Computed values

formula; space group; system; functional; result; experiment
copper cadmium iodide (Cu2CdI4); C2/m; (20-1) face; optB86b-vdW; surface energy γ 0.23 J/m2; -
lanthanum platinum boride (LaPt4B4); P4_2/n; -; DFT (r2SCAN); "mass density 12.82 g/cm³; energy above the convex hull of competing phases 116 meV/atom; cohesive energy 6.27 eV per atom; density of states at the Fermi energy 0.25 per eV per atom"; -
KSiBO4; P-6; -; hybrid DFT (HSE06); theoretical E_g^dir 7.00 eV; -
platinum silicide (Pt5Si); I4/mcm; (103) face; DFT (r2SCAN); electron work function 5.49 eV; -
ZnTe, doped with 10^18.5 cm⁻³ P, grown at 1000 °C with anion share 0.3; -; -; VASP (PBEsol with hybrid band edges); "log₁₀ of the hole density in cm⁻³ 18.36; log10 of the compensating charge density in e/cm³ 16.25; log₁₀ solid solubility (cm⁻³) 19.32; solute supersaturation Δμ -0.420 eV"; -
AgInTe2 (silver indium ditelluride); I-42d; -; hybrid DFT (HSE06); theoretical band gap E_g 0.99 eV; band gap 1.0 eV (approximate)
FeSi4P4; P1; -; hybrid DFT (HSE06); theoretical band gap E_g 1.85 eV; band gap 1.18 eV (powder, diffuse reflectance)
Cd5O8H6; R-3m; -; hybrid DFT (HSE06); theoretical E_g^dir 2.15 eV; -
Ca3Si4; P-4m2; -; DFT (r2SCAN); "mass density 2.50 g/cm³; energy above the convex hull of competing phases 44 meV/atom; cohesive energy 4.05 eV per atom; density of states at the Fermi energy 0.42 per eV per atom"; -
Rb2Pb(SeO3)2; R-3m; -; DFT (r2SCAN); "ionisation energy of a hydrogen-like donor 69.62 meV; a_B* of a hydrogen-like donor 8.7 angstrom; static relative permittivity ε_r screening a point charge 13.1"; -
SiO2: α-quartz with 1 B and 2 N added, and 1 O and 1 Si removed, structure 57e462; -; -; our DFT code (PBEsol); energy change from the start -1.68 eV; -
gallium iodide (Ga2I3); P2_1/c; -; HSE06+D3; ΔE_f -0.46 eV per atom; -
NaHf4P5; I4/m; -; DFT (r2SCAN); average volume per atom 18.4 Å3/atom; -
YScO2Te; Cmmm; -; hybrid DFT (HSE06); theoretical band gap E_g 0.78 eV; -
gallium aluminum sulfide (GaAlS3); R-3m; -; HSE06+D3; theoretical band gap E_g 2.72 eV; -
Sr3Br5Cl; P4/nmm; -; r2SCAN+rVV10; average volume per atom 32.2 Å3/atom; -